Computed values

Within r²SCAN+D3(BJ), Al2Ga6Te3Se3S2 [Pm] is found to have a cell volume per atom of 26.0 A^3/atom.
Within DFT-PBEsol, Sc₃AlN₄ [P2₁/m, #11] (-1.2% (001) biaxial strain) is found to have a cell volume per atom of 10.3 A^3/atom.
In₃P₂As [Pmm2, #25] (-2% (001) biaxial strain) was studied in GFN1-xTB (tight binding), where its cell volume per atom equals 26.6 A^3/atom.
Within PBE+U, Cs2RbCoF6 [P-1] is found to have a cell volume per atom of 20.3 A^3/atom.
Within SevenNet-0 (machine-learned potential), MgZnS₂ [P4/mmm, #123] is found to have a cell volume per atom of 17.3 A^3/atom.
CrWN₂ [P-6m2, #187] was studied in DFT-PBEsol (remark: not the ground state; doubtful), where its cell volume per atom equals 9.1 A^3/atom.
WMo3S4Se4 [P3m1] (+2% biaxial strain in the (0001) plane) was studied in r²SCAN+D3(BJ), where its cell volume per atom equals 19.8 A^3/atom.
Within DFT-PBEsol, InGa4P3As2 [R3m] (+1% biaxial strain in the (10-10) plane) is found to have a cell volume per atom of 22.4 A^3/atom.
Within PET-OMat-S (machine-learned potential), TaAl [P-6m2] is found to have a cell volume per atom of 17.2 A^3/atom.
Within DFT-PBE, gallium arsenide (GaAs) is found to have a cell volume per atom of 24.0 A^3/atom. Measurements on GaAs (F-43m) find a volume of 22.59 Å³/atom (diffraction).
Within DFT-PBEsol, strontium iron niobate (Sr₂FeNbO₆) [P4/mmm, #123] is found to have a cell volume per atom of 12.2 A^3/atom.
Nb₄S₃Se₃Te₂ [P3m1, #156] was studied in PBE+D3(BJ), where its cell volume per atom equals 21.2 A^3/atom.
Mg₃Be₃Zn₂S₈ [C2/m, #12] was studied in DFT-PBE, where its cell volume per atom equals 17.5 A^3/atom.
Within DFT-r2SCAN, ZrW2N3 [I4/mmm] is found to have a cell volume per atom of 10.7 A^3/atom.
Within EAM (force field), CoAg2Cu [P-6m2] is found to have a cell volume per atom of 14.6 A^3/atom.
Within DFT-PBE, MgZnPI [P3m1, #156] (+1.6% (0001) biaxial strain) is found to have a cell volume per atom of 30.1 A^3/atom.